Simulation summary

Compound  Symmetry  Case  Method  Remark  Work function φ [eV]  measured
(100) TaTiSi$_2$ surface  Immm, #71  3.5 Å thick  PBE  -  3.76  -
Pt$_2$SSe$_2$Te  P3m1, #156  2D sheet, thickness of 2 layers  LDA  doubtful  5.44  -
MnPS$_3$  C2/m, #12  2D sheet, number of layers: 1  rev-vdW-DF2  not the ground state  5.42  MnPS3 (layered MPS3 structure, C2/m): work function 5.45 eV (few layers, 13 layers, (001) face, ARPES secondary electron cutoff)
(001) Ti$_3$CN$_2$ surface  I4/mmm, #139  12.7 Å thick  LDA  -  3.33  -
(100) W$_2$Ti surface  Fmmm, #69  7.8 Å thick  PBEsol  -  4.08  -
(110) VTiGe$_2$Si$_2$ surface  F222, #22  10.3 Å thick  LDA  -  4.37  -
rhombohedral graphite (C)  R$\bar{3}$m, #166  2D sheet, thickness of 5 layers  HSE06  -  4.32  C (graphene, P63/mmc): work function 4.6 eV (monolayer)
(110) Ti$_2$ZrN$_2$O surface  I4mm, #107  6.6 Å thick  revPBE  -  1.99  -
NbBiC$_2$  R3m, #160  2D sheet, thickness of 4 layers  vdW-DF  doubtful  5.58  -
AuMg  -  film with its surfaces parallel to the (110) planes, ≈9 Å thick, Mg → Y substitution at the outermost Mg sites  PBE  -  3.03  -
(11$\bar{2}$0) Ge$_4$SiC$_3$ surface  P3m1, #156  6.7 Å thick  PW91  -  4.54  -
(010) orthorhombic InS surface  -  10.7 Å thick  PBE  -  4.29  -
Au  Fm-3m  (001) surface, 6.1 Å film  PBE  -  5.25  work function 5.47 eV (fcc, single crystal, (001) face)
(001) rock-salt HfN surface  -  6.8 Å thick  LDA  -  2.63  HfN (Fm-3m): work function 3.7 eV
(110) monoclinic CoGe surface  -  10.7 Å thick  PBE  -  4.69  -
(110) bcc Fe surface  -  9.9 Å thick  AM05  -  4.65  work function 5 eV (single crystal, (110) face)
LuN  -  film with its surfaces parallel to the (001) planes, ≈10 Å thick, Lu → La substitution at the outermost Lu sites  PBEsol  doubtful  1.04  -
(010) AlAu surface  P2$_1$/m, #11  5.2 Å thick  PBE  -  4.27  -
PdTe$_2$  -  film with its surfaces parallel to the (10$\bar{1}$0) planes, ≈11 Å thick, Te → Cl substitution at the outermost Te sites  PBE  -  5.95  -
(100) Ta$_3$Ga$_2$ surface  P4/mbm, #127  13.7 Å thick  optB88-vdW  -  4.21  -
GePtS$_2$Se$_2$  -  Cl-on-Se substitution (Cl$_{\mathrm{Se}}$) in a sheet, on 1 of 12 sublattice sites  PBE  doubtful  4.71  -
CaMnBi2  P4/nmm  (100) surface, 6.8 Å film  PBEsol  not the ground state  3.68  -
HfTaNbC3  Imm2  (010) surface, 6.7 Å film  WC  -  3.28  -
(11$\bar{2}$0) Si$_2$CGe surface  P3m1, #156  8.5 Å thick  r2SCAN  -  4.47  -
(001) AlNi surface  P2$_1$3, #198  11.6 Å thick  PBE  -  4.33  AlNi (Pm-3m): work function 4.8 eV (single crystal, (110) face)
(001) eta-Sn$_4$Au surface  Ccce, #68  10.0 Å thick  PBE  -  4.28  -
Fe2GeSi  P21  (001) surface, 9.2 Å film  PBE  -  4.53  -
(0001) C40 NbSi$_2$ surface  -  10.9 Å thick  PBE  -  4.04  NbSi2 (P6222): work function 4.2 eV
NbOSe  P6$_3$mc, #186  2D sheet, thickness of 2 layers  LDA  doubtful  5.56  -
(001) delta′-Ti$_2$N surface  I4$_1$/amd, #141  13.2 Å thick  PBE  -  3.56  -
(11$\bar{2}$0) InCuAg$_2$ surface  P3m1, #156  6.0 Å thick  PBE  -  4.26  -
(001) face-centered cubic Cu surface  -  14.5 Å thick  PBE  -  4.51  work function 4.59 eV (fcc, single crystal, (001) face)